tetragonal Bi2O2Te (No. 139)
functional: HSE06
volume: 20.1 Å³ per atom

tetragonal ordered Mg0.2Hg0.8S0.2Te0.8 (No. 119)
functional: HSE06
volume: 33.0 Å³ per atom

α-ZnP2 (No. 96), +3% biaxial strain in the (001) plane
functional: r2SCAN
volume: 20.4 Å³ per atom
experiment: unstrained ZnP2 (P41212): volume 19.99 Å³/atom (diffraction)

tetragonal Sr2Sc2O5 (No. 123)
functional: HSE06
volume: 14.5 Å³ per atom

Heusler FeCo2Ga, -1.5% uniaxial strain along [111]
functional: HSE06
volume: 11.9 Å³ per atom
experiment: unstrained FeCo2Ga (Fm-3m): volume 11.80 Å³/atom (diffraction)

rhombohedral NaYIn2Br6 (No. 146)
functional: r2SCAN+rVV10
volume: 33.2 Å³ per atom

orthorhombic ordered Mg0.5Zn0.5O (No. 65), +1.5% biaxial strain in the (001) plane
functional: PBEsol
volume: 12.6 Å³ per atom

cubic MgZrPdAg (No. 216)
functional: r2SCAN
volume: 18.1 Å³ per atom

tetragonal Zr2TiAu (No. 123), -1.6% biaxial strain in the (100) plane
functional: r2SCAN
volume: 19.7 Å³ per atom

monoclinic Cd5ZnSeS3Te2 (No. 8), -3% biaxial strain in the (010) plane
functional: PBEsol
volume: 26.5 Å³ per atom

tetragonal Zr2TiRh (No. 123)
functional: PBEsol
volume: 18.2 Å³ per atom

rhombohedral MgLa2HfO6 (No. 148)
functional: r2SCAN
volume: 13.1 Å³ per atom

hcp Cd, -0.75% uniaxial strain along [11-20]
functional: rSCAN
volume: 21.8 Å³ per atom
experiment: unstrained Cd (P63/mmc): volume 21.59 Å³/atom (diffraction)

orthorhombic Ga2AlNP2 (No. 44), at 8 GPa
functional: r2SCAN
volume: 15.7 Å³ per atom

orthorhombic K2Na2TiTe4 (No. 21), -2% biaxial strain in the (100) plane
functional: PBEsol
volume: 38.0 Å³ per atom

orthorhombic ordered GeZr0.5Ti0.5O4 (No. 44)
functional: PBEsol
volume: 10.5 Å³ per atom

orthorhombic TiPt5 (No. 65)
functional: r2SCAN+SOC
volume: 15.1 Å³ per atom

monoclinic Ba2Sr2AsSe2I (No. 10)
functional: PBEsol
volume: 34.7 Å³ per atom

monoclinic ordered In0.25Ga0.75Sb0.75As0.25 (No. 6)
functional: MACE-MPA-0+D3(BJ) (machine-learned potential)
volume: 28.6 Å³ per atom

ZrAg5 (P4/mmm)
functional: PET-OMat-S (machine-learned potential)
volume: 18.6 Å³ per atom

orthorhombic Ag3NbSe2Te2 (No. 35)
functional: PET-OMAD-S (machine-learned potential)
volume: 29.7 Å³ per atom

monoclinic MgMn3SeTe3 (No. 5)
functional: PBEsol
volume: 28.2 Å³ per atom

YZnPO (P4/nmm)
functional: PBEsol
volume: 15.8 Å³ per atom

rhombohedral C (No. 166), +2.4% uniaxial strain along [0001]
functional: rVV10
volume: 9.3 Å³ per atom
experiment: unstrained C (Fd-3m): volume 5.67 Å³/atom (293 K, diffraction)